We ran GGA-PBE on Ir6Pt (No. 166) (+1% uniaxial strain parallel to [0001]) and found that its mean atomic volume is 15 Å3/atom.
When Co3Ir2Si10 (No. 12) is calculated with GGA-PBEsol, the electronic DOS in a window of about ±0.4 eV centered on the Fermi energy is 0.338 states/eV per atom.
When GaAl7 (R-3m) is calculated with LDA, the mean atomic volume is 16 Å3/atom.
When Cs2AuCuO4 (Amm2) is calculated with SevenNet-0 (machine-learned potential), the enthalpy of formation is -0.9 eV per atom.
When InGaSbAs (Cm) is calculated with MACE-MPA-0+D3(BJ) (machine-learned potential), the mean atomic volume is 29 Å3/atom.
When PbV3O8 (No. 65) is calculated with GGA-PBEsol, the electronic DOS in a window of about ±0.4 eV centered on the Fermi energy is 0.431 states/eV per atom, the spin polarization near the Fermi level is 55.45 % and the largest local spin magnetic moment μ_spin is 0.636 μB.
We ran r²SCAN+D3(BJ)-ATM on trigonal Te (P3121) (+2.4% biaxial strain in the (0001) plane) and found that its lowest zone-center optical phonon frequency (negative if imaginary) is 84.15 1/cm.
We ran MACE-MPA-0 (machine-learned potential) on Fe3Co2Ni (No. 10) (+2% equibiaxial strain in (100)) and found that its mean atomic volume is 12 Å3/atom.
When TlSe (tetragonal, I4/mcm) is measured, the band gap is 0.75 eV. We ran TPSS on TlSe (No. 140) and found that its calculated E_g is 0.0 eV.
We ran LDA on a two-dimensional (2D) nanosheet of MoSe2 and found that its ionization potential is 5.6 eV.
We ran MACE-MPA-0 (machine-learned potential) on ordered PtPdSi0.5Ge1.5 (No. 6) and found that its mean atomic volume is 16 Å3/atom.
Experiment gives Ag (Fm-3m) a volume of 17.06 Å³/atom (diffraction). When fcc Ag is calculated with EAM (force field), the mean atomic volume is 17 Å3/atom.
We ran PET-OMat-S (machine-learned potential) on Rb2Na2PCl (No. 166) (remark: without LO-TO splitting) and found that its top zone-centre optical mode is 276 1/cm.
As measured, Pt (Fm-3m) has a volume of 15.09 Å³/atom (diffraction). When fcc Pt is calculated with LAK, the mean atomic volume is 16 Å3/atom.
Experiment gives Bi (R-3m) a bulk modulus of 31.3 GPa (cast). When simple cubic Bi is calculated with SevenNet-0 (machine-learned potential), the bulk elastic modulus is 43 GPa.
We ran WC on ScCoO3 (P4mm) (at 3 GPa) and found that its electronic DOS in a window of about ±0.2 eV centered on the Fermi energy is 0.470 states/eV per atom and its largest local spin magnetic moment μ_spin is 1.385 μB.